Simulation summary

| Formula | Symmetry | Case | Method | Result | experiment |
|---|---|---|---|---|---|
| YCoO3 (yttrium orthocobaltite) | Pnma | - | DFT (PBE) | cell length a 5.495 Å; b 7.399 Å; c-axis length 5.152 Å; density ρ 6.209 g/cm3; average distance from each atom to its closest neighbor 2.004 Å | a = 5.419, b = 7.366, c = 5.139 Å (300 K, neutron powder diffraction, on the paper's own axes) |
| SnSiO4 | C2 | -3% biaxial strain in the (001) plane | DFT (PBE) | cell length a 5.160 Å; b 9.146 Å; c-axis length 9.118 Å; density ρ 3.255 g/cm3; average distance from each atom to its closest neighbor 1.708 Å; shortest bond length from Si to its first coordination sphere 1.621 Å | - |
| NaLaTi2O6 (sodium lanthanum titanate) | P4/mmm | - | DFT (PBEsol) | cell length a 3.851 Å; c-axis length 7.794 Å; density ρ 5.080 g/cm3; average distance from each atom to its closest neighbor 2.077 Å | - |
| Ga3AlP2As2 | Cm | - | DFT (PBE) | cell length a 13.18 Å; b 3.977 Å; c-axis length 6.886 Å; density ρ 4.186 g/cm3; average distance from each atom to its closest neighbor 2.411 Å; interaxial angle β in the conventional cell 100.1 ° | - |
| Sc2S3 (discandium trisulfide) | C2/m | under uniaxial strain of -1% in the [010] direction | DFT (PBE) | cell length a 6.420 Å; b 10.97 Å; c-axis length 6.401 Å; density ρ 2.906 g/cm3; average distance from each atom to its closest neighbor 2.560 Å; shortest bond length from S to its first coordination sphere 2.553 Å | unstrained Sc2S3 (Fddd): density 2.91 g/cm³ |
| YNbO2S2 | P-4m2 | - | DFT (PBE) | cell length a 4.074 Å; c-axis length 6.088 Å; density ρ 4.566 g/cm3; average distance from each atom to its closest neighbor 2.335 Å | - |
| Al4Mo6Nb5Ta | C2 | biaxially strained by -2.4% in the (001) plane | r2SCAN meta-GGA | cell length a 6.974 Å; b 6.990 Å; c-axis length 10.31 Å; density ρ 8.784 g/cm3; average distance from each atom to its closest neighbor 2.554 Å; shortest bond length from Ta to its first coordination sphere 2.590 Å | - |
| ordered Mg0.5Zn0.5O | P4/mmm | - | DFT (PBE) | cell length a 3.040 Å; c-axis length 4.290 Å; density ρ 5.096 g/cm3; average distance from each atom to its closest neighbor 2.145 Å; minimum nearest-neighbour distance for Zn 2.145 Å | - |
| wurtzite InP | P63mc | +1.5% uniaxial strain along [0001] | DFT (PBE) | cell length a 4.191 Å; c-axis length 6.999 Å; density ρ 4.549 g/cm3; average distance from each atom to its closest neighbor 2.580 Å; shortest bond length from P to its first coordination sphere 2.580 Å; maximum first-shell bond length around phosphorus 2.604 Å | InP (P63mc): a = 4.142, c = 6.801 Å (nanostructure, X-ray diffraction); unstrained InP (F-43m): density 4.78 g/cm³ (single crystal, 298 K) |
| cubic caesium lead fluoride | - | under uniaxial strain of +0.5% in the [111] direction | DFT-LDA | cell length a 4.719 Å; density ρ 6.276 g/cm3; average distance from each atom to its closest neighbor 2.553 Å; shortest bond length from F to its first coordination sphere 2.359 Å; maximum first-shell bond length around fluorine 2.359 Å; mean transverse normal strain -0.209 % | unstrained CsPbF3 (Pm-3m): a = 4.8 Å, density 6 g/cm³ |
| AsNb3P2 | Cm | Cm ordered phase, 25% dissimilar pairs | DFT (PBE) | cell length a 12.01 Å; b 3.383 Å; c-axis length 10.18 Å; density ρ 6.957 g/cm3; average distance from each atom to its closest neighbor 2.550 Å; interaxial angle β in the conventional cell 106.3 ° | - |
| As3RbZn4 | P4/mmm | biaxially strained by +0.75% in the (001) plane | DFT (PBE) | cell length a 4.247 Å; c-axis length 10.43 Å; density ρ 5.045 g/cm3; average distance from each atom to its closest neighbor 2.698 Å; shortest bond length from Zn to its first coordination sphere 2.529 Å; maximum first-shell bond length around zinc 2.677 Å | unstrained As3RbZn4 (P4/mmm): a = 4.171, c = 10.355 Å (200 K, diffraction) |
| GaAlO3 | R3m | +1% biaxial strain in the (0001) plane | DFT (PBEsol) | cell length a 3.118 Å; c-axis length 35.06 Å; density ρ 4.885 g/cm3; average distance from each atom to its closest neighbor 1.910 Å; shortest bond length from O to its first coordination sphere 1.800 Å; maximum first-shell bond length around oxygen 2.059 Å | - |
| B2CoNi3 | Fmm2 | under uniaxial strain of +2% in the [001] direction | DFT (PBEsol) | cell length a 4.162 Å; b 6.908 Å; c-axis length 7.105 Å; density ρ 8.344 g/cm3; average distance from each atom to its closest neighbor 2.102 Å; shortest bond length from Co to its first coordination sphere 2.092 Å | - |
| YRu3SnSi | P-6m2 | +1.2% biaxial strain in the (0001) plane | DFT (PBE) | cell length a 5.738 Å; c-axis length 3.863 Å; density ρ 8.125 g/cm3; average distance from each atom to its closest neighbor 2.639 Å; shortest bond length from Ru to its first coordination sphere 2.477 Å; maximum first-shell bond length around ruthenium 3.051 Å | - |
| As2EuPdPt | P4/nmm | biaxially strained by -3% in the (001) plane | DFT (PBE) | cell length a 4.353 Å; c-axis length 10.35 Å; density ρ 10.22 g/cm3; average distance from each atom to its closest neighbor 2.669 Å; shortest bond length from Pd to its first coordination sphere 2.456 Å; maximum first-shell bond length around palladium 2.550 Å | - |
| olivine lithium cobalt(II) phosphate | - | - | PBE+U | cell length a 9.117 Å; b 6.361 Å; c-axis length 4.905 Å | a = 10.212, b = 5.927, c = 4.705 Å (orthorhombic olivine, Pnma setting, powder X-ray diffraction, on the paper's own axes) |
| InAlO3 | R3c | +1.5% biaxial strain in the (0001) plane | DFT (PBEsol) | cell length a 5.228 Å; c-axis length 13.19 Å; density ρ 6.056 g/cm3; average distance from each atom to its closest neighbor 1.951 Å; shortest bond length from O to its first coordination sphere 1.909 Å; maximum first-shell bond length around oxygen 2.299 Å | - |
| Co3Ir2Si10 | R-3m | - | DFT (PBEsol) | cell length a 3.827 Å; c-axis length 48.07 Å; density ρ 6.881 g/cm3; average distance from each atom to its closest neighbor 2.300 Å; shortest bond length from Ir to its first coordination sphere 2.417 Å; maximum first-shell bond length around iridium 2.521 Å | - |
| Mn3WO6 | R3 | - | DFT (PBEsol) | cell length a 5.204 Å; c-axis length 14.01 Å; density ρ 6.741 g/cm3; average distance from each atom to its closest neighbor 1.974 Å | a = 5.323, c = 14.059 Å (Ni3TeO6-type, 290 K, hexagonal setting, combined synchrotron X-ray and neutron powder Rietveld refinement) |
| CoHf6Ni3Si6 | Cm | - | DFT (PBEsol) | cell length a 9.782 Å; b 3.802 Å; c-axis length 12.76 Å; density ρ 10.32 g/cm3; average distance from each atom to its closest neighbor 2.429 Å; interaxial angle β in the conventional cell 90.20 ° | - |
| Mo2Ni3P | P6_3/mmc | - | DFT (PBE) | cell length a 4.749 Å; c-axis length 7.386 Å | a = 4.688, c = 7.601 Å (MgZn2 type, X-ray diffraction) |
| SnSi3O8 | C2 | at 5 GPa | DFT (PBE) | cell length a 6.785 Å; b 6.716 Å; c-axis length 6.852 Å; density ρ 3.520 g/cm3; average distance from each atom to its closest neighbor 1.656 Å; shortest bond length from O to its first coordination sphere 1.620 Å | - |
| Ni6Si2Y3 | Im-3m | - | DFT (PBE) | cell length a 8.792 Å; density ρ 6.598 g/cm3; average distance from each atom to its closest neighbor 2.524 Å; shortest bond length from Si to its first coordination sphere 2.409 Å; maximum first-shell bond length around silicon 2.409 Å | - |